WC run on Ba₂AgAuAs₂ in #187 finished: density of states N(E) averaged over approximately EF ± 0.2 eV = 0.048 states/eV per atom
DFT (r2SCAN) run on hexagonal NbB₂ finished: density of states N(E) averaged over approximately EF ± 0.2 eV = 0.341 states/eV per atom, average band velocity magnitude at EF = 8.280 10⁵ m/s
LAK run on Mo₄Ir₃Pt in #42 finished: density of states N(E) averaged over approximately EF ± 0.2 eV = 0.557 states/eV per atom
DFT (PBEsol) run on Al2B3N4As in Imm2, on the lattice of Al2B3N4P finished: density of states N(E) averaged over approximately EF ± 0.2 eV = 0.040 states/eV per atom
hybrid DFT (HSE06) run on Ti₃Mg₂ in #166 finished: density of states N(E) averaged over approximately EF ± 0.2 eV = 0.707 states/eV per atom, spin polarization near EF = 4.61 %, largest atomic spin magnetic moment = 1.066 μ_B
rev-vdW-DF2 run on ordered Hf₁.₅Zr₀.₅Sn in #115 finished: density of states N(E) averaged over approximately EF ± 0.2 eV = 0.709 states/eV per atom
DFT (PBEsol) run on Cu in #225, [001] axis strained uniaxially by +1% finished: density of states N(E) averaged over approximately EF ± 0.2 eV = 0.299 states/eV per atom, average band velocity magnitude at EF = 10.86 10⁵ m/s, ħω_p (directional average) = 9.078 eV, in-plane Drude plasma frequency = 9.077 eV, c-axis Drude plasma frequency = 9.080 eV, ρ × λ (directional average) = 6.521 10⁻¹⁶ Ω m² [lab value: unstrained Cu (Fm-3m): plasma energy = 8.9 eV, plasma energy = 8.8 eV (Drude fit to optical data), plasma energy = 9.3 eV (optical constants)]
BLYP run on TiAuZn₂ in #123 finished: density of states N(E) averaged over approximately EF ± 0.2 eV = 1.023 states/eV per atom, average band velocity magnitude at EF = 3.406 10⁵ m/s